r²SCAN gives monoclinic PdSe₂ an energy of formation of -0.32 eV per atom.
r²SCAN predicts that Ta4MoAs4 (I4/m) has an energy of formation of -0.58 eV per atom.
r2SCAN+rVV10 gives Mo₃Se₃I (R3̄) an energy of formation of -0.58 eV per atom.
r²SCAN predicts that Ba4Bi3O11 (Amm2) has an energy of formation of -1.93 eV per atom.
PBE0 predicts that Ba(O2)2 (P-1) has an energy of formation of -1.11 eV per atom.
r2SCAN+U gives Ti₂VO₅ (C2/c) an energy of formation of -3.04 eV per atom.
PBEsol gives Ti₂AlSi₃ (Amm2) an energy of formation of -0.63 eV per atom.
r²SCAN predicts that YPtAl (Pnma) has an energy of formation of -1.24 eV per atom.
r²SCAN gives Mn₅Fe₅Ga₂ (C2/m) an energy of formation of -0.01 eV per atom.
HSE06 gives andalusite (Al₂SiO₅) an energy of formation of -3.07 eV per atom. When it is measured, the formation enthalpy is -2589.9 kJ/mol (andalusite, 298.15 K).
HSE06 predicts that Cu₂CdSnTeSe₃ (Cm) has an energy of formation of -0.45 eV per atom.
r²SCAN predicts that Ti₃Sn₇O₂₀ (Cmmm) has an energy of formation of -2.28 eV per atom.
r²SCAN gives CaPb₂UO₆ (P2₁/c) an energy of formation of -2.52 eV per atom.
r²SCAN gives ZrMnPt₆ (Fm3̄m) an energy of formation of -0.80 eV per atom.
r2SCAN+U predicts that K6Co2O5 (P42/mnm) has an energy of formation of -1.36 eV per atom.
r²SCAN predicts that VMnCoGa (F4̄3m) has an energy of formation of -0.19 eV per atom.
rev-vdW-DF2 predicts that InS (P6₃/mmc) has an energy of formation of -0.55 eV per atom. As measured, InS (Pnnm) has a formation enthalpy of -140 kJ/mol (298 K, thermochemical tables).
r²SCAN gives KSi₃As₃ (Pbam) an energy of formation of -0.34 eV per atom.
r²SCAN predicts that BiZr₄Te₃ (Pmmn) has an energy of formation of -0.89 eV per atom.
HSE06 predicts that ordered Sn₀.₂₅Si₀.₇₅O₂ (P3₂21) has an energy of formation of -2.52 eV per atom.
r2SCAN+rVV10 predicts that TlCa₄O₅ (I4/m) has an energy of formation of -2.74 eV per atom.
r²SCAN predicts that Ti6C2O (P42/mnm) has an energy of formation of -1.18 eV per atom.
r²SCAN predicts that FeSiB (Cmcm) has an energy of formation of 0.06 eV per atom.
r²SCAN predicts that Ce₅Si₃ (I4/mcm) has an energy of formation of -0.63 eV per atom.
r²SCAN predicts that Hf₄N₅ (I4/m) has an energy of formation of -1.85 eV per atom.
r2SCANh gives Ca7W4O19 (C2/m) an energy of formation of -2.88 eV per atom.
r²SCAN gives LiSc₂O₃ (Immm) an energy of formation of -3.20 eV per atom.
HSE06+D3 gives Bi3InS6 (R3m) an energy of formation of -0.46 eV per atom.
r2SCAN+rVV10 predicts that Sc₂Si₂O₇ (P2₁/c) has an energy of formation of -3.49 eV per atom.
rev-vdW-DF2 gives NbMoS₄ (Pm) an energy of formation of -1.04 eV per atom.
r²SCAN predicts that Sr₃La₂Ge₃O₁₂ (Ia3̄d) has an energy of formation of -2.82 eV per atom.
r2SCAN+rVV10 predicts that MnSn₄ (I4/mmm) has an energy of formation of 0.01 eV per atom.